Calculated properties

rSCAN gives a sheet of W3Se5S (+1% biaxial strain in its plane) a calculated E_g (direct) of 1.715 eV.
GW (G0W0 from PBEsol) predicts that SiZrO4 [#115] (external pressure of 3 GPa) has a calculated E_g (direct) of 3.880 eV.
Measurements on unstrained HfO2 (monoclinic, P21/c) find a smallest direct gap of 5.61 eV (powder, 300 K, diffuse reflectance). GW (G0W0 from PBE) gives monoclinic HfO2 [P21/c] (-1.5% biaxial strain in the (100) plane, other dimensions held) a calculated E_g (direct) of 5.621 eV.
PBE predicts that rhombohedral potassium hexafluoroarsenate has a calculated E_g (direct) of 4.841 eV.
Measurements on MoO3 (orthorhombic alpha-MoO3, Pnma) find a smallest direct gap of 3.2 eV (nanostructure, diffuse reflectance spectroscopy). rVV10 predicts that molybdenum(VI) oxide-II (+1.6% axial strain along [010] at fixed cross-section) has a calculated E_g (direct) of 2.629 eV.
PBEsol gives ZrHf2O6 [#71] (external pressure of 3 GPa) a calculated E_g (direct) of 3.557 eV.
In experiments on unstrained GaN (zincblende, F-43m), the band gap is 3.3 eV (0 K, direct). HSE06@PBE predicts that zinc-blende gallium nitride [#216] (biaxially strained by +2% in the (001) plane) has a calculated E_g (direct) of 2.759 eV.
HSE06@PBE gives Li2Na2OSe [#160] (external pressure of 12 GPa) a calculated E_g (direct) of 3.278 eV.
LDA gives AlScIn4N6 [#156] a calculated E_g (direct) of 0.698 eV.
PBE0@PBE predicts that PHF2 [#19] (biaxially strained by +1% in the (001) plane) has a calculated E_g (direct) of 5.059 eV.
LDA predicts that B6N5P [Cm] (-1% biaxial strain in the (010) plane) has a calculated E_g (direct) of 2.167 eV.
In the lab, unstrained Al2O3 (α, R-3c) shows a band gap of 8.8 eV (300 K). HSE06@PBE gives theta-aluminum oxide (+1.5% shear, axes [010] and [100]) a calculated E_g (direct) of 6.970 eV.
PW91 gives SnGe2SiO8 [#44] a calculated E_g (direct) of 1.564 eV.
r2SCAN predicts that Zr2S3Se [#156] has a calculated E_g (direct) of 1.334 eV.
GW (G0W0 from PBE) predicts that SnSi2O6 [C2] (+3% uniaxial strain along [100]) has a calculated E_g (direct) of 6.361 eV.
rev-vdW-DF2 gives Mo3WTe8 [#25] ((010)-plane biaxial strain: +2%, cell clamped out of plane) a calculated E_g (direct) of 0.833 eV.